Simulation summary

Formula & Space group & Case & Method & Remark & Result & expt. \\
\hline
monoclinic NbVB$_8$ & #12 & - & HISS & - & density of states within about 0.2 eV of the Fermi level 0.252 states/eV per atom & - \\
monoclinic Ag$_2$ZnSiO$_4$ & #7 & +0.5% axial strain in the [001] direction & PET-MAD-S 1.6 (machine-learned potential) & - & energy relative to the unstrained cell 0.070 meV/atom; uniaxial stress, positive in tension 0.324 GPa & - \\
monoclinic CoPb$_2$I$_6$ & #12 & - & r2SCAN+rVV10 & without LO-TO splitting & highest zone-center phonon 150 cm⁻¹ & - \\
rhombohedral AlSiS & #166 & at 2 gigapascals & r2SCAN+D3(BJ) & - & lowest optical phonon at the zone centre (negative if imaginary) 82.30 cm⁻¹; mean lattice thermal conductivity at 300 K 29.17 W/(m K); lattice thermal conductivity across the c axis at 300 K 40.01 W/(m K); lattice thermal conductivity along the c axis at 300 K 7.474 W/(m K); mean lattice thermal conductivity at 300 K with a single isotope of each element 29.82 W/(m K) & - \\
orthorhombic Al$_5$Ga & #65 & - & GGA-PBEsol & - & lowest optical phonon at the zone centre (negative if imaginary) 91.69 cm⁻¹ & - \\
tetragonal SrPt$_2$ZnMg & #119 & - & PET-OMAD-S (machine-learned potential) & - & formation energy -0.69 eV per atom & - \\
orthorhombic CoSiSO$_2$ & #26 & at 4 gigapascals & MS-B86bl & - & largest spin moment on one atom 1.005 μB & - \\
rhombohedral Si$_3$Ge$_7$ & #160 & +2% biaxial strain parallel to (0001) & GGA-PBEsol & - & energy relative to the unstrained cell 9.545 meV/atom; mean in-plane stress, positive in tension 3.342 GPa & - \\
rhombohedral AgLaPtAu & #160 & - & GGA-PBEsol & - & density of states within about 0.2 eV of the Fermi level 0.366 states/eV per atom; mean Fermi velocity 5.982 10⁵ m/s; shear modulus (Hill average) 27.70 GPa; Young's modulus (Hill average) 75.83 GPa; elastic constant C11 153.6 GPa; elastic constant C12 92.50 GPa & - \\
tetragonal MgSnN$_2$ & #122 & - & DSH & - & computed smallest direct gap 2.453 eV & MgSnN2 (alloy, Fm-3m): band gap = 2.3 eV \\
orthorhombic TiNbGaAl & #47 & - & GGA-PBEsol & without LO-TO splitting & highest zone-center phonon 328 cm⁻¹ & - \\
rhombohedral V$_4$Si$_3$Ge & #146 & - & r²SCAN & - & formation energy -0.40 eV per atom & - \\
orthorhombic Hg$_7$Cu & #69 & - & GGA-PBEsol & - & volume 21.4 Å³ per atom & - \\
SrS2 & I4/mcm & - & PET-OMat-S (machine-learned potential) & - & formation energy -1.40 eV per atom & - \\
NaTl3Br4 & Cmmm & - & r²SCAN & - & mean electronic relative permittivity 4.128; long-wavelength refractive index (mean over directions) 2.032 & - \\
AgPbSeF & P4/nmm & -0.5% biaxial strain in the (001) plane & N12 & - & lowest optical phonon at the zone centre (negative if imaginary) 39.44 cm⁻¹; mean electronic relative permittivity 9.975; long-wavelength refractive index (mean over directions) 3.158 & - \\
hexagonal TaZrB$_4$ & #191 & - & mBEEF & - & formation energy -0.82 eV per atom & - \\
rhombohedral WSTe & #160 & at 4.5 gigapascals & rev-vdW-DF2 & - & computed band gap 0.41 eV & - \\
orthorhombic NiB & #63 & uniaxial [010] strain of -4.5%, laterally clamped & HISS & - & computed band gap 0.00 eV & unstrained NiB (Cmcm): band gap = 0 eV (metallic, no gap) \\
monoclinic Zn$_2$Ge$_2$Bi$_3$As & #5 & - & HSEsol+SOC & - & computed band gap 0.00 eV & - \\
tetragonal Ti$_2$AlSi & #123 & - & HSE12 & - & lowest optical phonon at the zone centre (negative if imaginary) 265.6 cm⁻¹ & - \\
BaZrS3 & Cmmm & - & GGA-PBEsol & - & computed band gap 0.45 eV & BaZrS3 (distorted perovskite, Pnma): band gap = 1.85 eV (ceramic, optical measurement) \\
trigonal Hf$_2$CN$_4$ & #164 & - & HSE06+BSE & - & binding energy of the lowest direct exciton 0.347 eV; refractive index at 589 nm with excitons 2.549 & - \\
rhombohedral RbCO$_3$ & #167 & same cell size and shape as CsCO$_3$ & HSE & - & lowest optical phonon at the zone centre (negative if imaginary) 44.53 cm⁻¹ & - \\
orthorhombic In$_4$S$_4$TeSe & #44 & - & PET-OMAD-S (machine-learned potential) & - & shear modulus (Hill average) 10.55 GPa; Young's modulus (Hill average) 26.55 GPa; highest zone-centre vibration of the computed cell 334.6 cm⁻¹; energy of mixing from In2S2Te and In2S2Se in the I41md structure -0.160 meV/atom; Poisson's ratio (Hill average) 0.259; longitudinal speed of sound in a polycrystal 2.754 km/s & - \\
tetragonal Hf$_2$RhNiCu$_2$Al$_2$ & #115 & - & r2SCAN+rVV10 & - & volume 14.5 Å³ per atom & - \\
HfCu4Au & F-43m & - & MACE-MPA-0 (machine-learned potential) & - & shear modulus (Hill average) 64.60 GPa; Young's modulus (Hill average) 169.7 GPa; elastic constant C11 230.3 GPa; elastic constant C12 112.6 GPa; elastic constant C44 68.73 GPa; Poisson's ratio (Hill average) 0.314 & - \\
antiperovskite Cr$_3$PtN & - & - & r²SCAN & not the ground state; doubtful & lattice constant a 3.807 Å; density 10.98 g/cm³; mean distance to the nearest neighbour 2.061 Å; mean distance from Pt to its 12 nearest neighbours 2.692 Å & a = 3.879 Å (experimental column of Table 9.1) \\
hexagonal ZrRh$_2$ & #194 & - & SevenNet-0 (machine-learned potential) & - & elastic constant C44 7.48 GPa; Poisson's ratio (Hill average) 0.450; longitudinal speed of sound in a polycrystal 4.506 km/s; transverse speed of sound in a polycrystal 1.360 km/s; elastic Debye temperature 181.2 K & - \\
body-centered cubic W & - & uniaxial [111] strain of +1%, laterally clamped & HSE & - & density of states within about 0.2 eV of the Fermi level 0.299 states/eV per atom; mean Fermi velocity 9.636 10⁵ m/s & - \\
NbPt2SSe5 & P3m1 & - & HSE & - & computed band gap 0.00 eV & - \\
cubic Cs$_2$NaInBr$_6$ & #225 & - & M06-HF & - & computed band gap 8.53 eV & - \\